- BaSrZr2O6 (Pmma, No. 51), ordered Pmma structure with 33% unlike-atom pairs: DFT (PBEsol) volume 14.2 Å³ per atom
- CuTa2Sb3 (P-4m2, No. 115): WC volume 19.3 Å³ per atom
- Cr6PdGa (Pm-3, No. 200): DFT (PBEsol) volume 11.9 Å³ per atom
- Pd2AgCu2In (P-6m2, No. 187), 4 GPa: PET-OMat-S (machine-learned potential) volume 15.1 Å³ per atom
- Ga7AlTeSe7 (P3m1): r²SCAN+D3(BJ) volume 25.2 Å³ per atom
- Hf2ZrSnS8 (P1, No. 1), P1 ordering: r²SCAN+D3(BJ) volume 22.6 Å³ per atom
- chalcopyrite AgGaSe2 (I-42d, No. 122): HSE06 hybrid DFT volume 25.1 Å³ per atom [measured: volume 24.26 Å³/atom (diffraction)]
- fergusonite YNbO4 (C2/c, No. 15): CHGNet 0.3.0 (machine-learned potential) volume 12.8 Å³ per atom [measured: volume 12.22 Å³/atom (diffraction)]
- Ag6AsPO8 (R3), -1.5% biaxial strain in the (10-10) plane: r2SCAN meta-GGA volume 14.0 Å³ per atom
- C9H8BrNO (P-1, No. 2), 8 GPa: rVV10 volume 7.9 Å³ per atom [measured: C9H8BrNO (P-1) at ambient pressure: volume 10.67 Å³/atom (298 K, diffraction)]
- TiMoSeTe3 (P-6m2, No. 187): r²SCAN+rVV10 volume 25.3 Å³ per atom
- Ti2Sn (P63/mmc), +1.5% uniaxial strain along [11-20]: DFT (PBEsol) volume 17.8 Å³ per atom [measured: unstrained Ti2Sn (P63/mmc): volume 17.81 Å³/atom (diffraction)]
- CdPb3S3Se (R3m, No. 160): SevenNet-0 (machine-learned potential) volume 26.0 Å³ per atom
- Rb8SeSTe2 (P2/m, No. 10): PET-OMat-S (machine-learned potential) volume 47.6 Å³ per atom
- Pb3CdS4 (P4/mmm, No. 123), P4mm ordering: DFT (PBEsol) volume 24.4 Å³ per atom
- FeIr8 (I4/mmm), +3% biaxial strain in the (001) plane: DFT (PBEsol) volume 14.2 Å³ per atom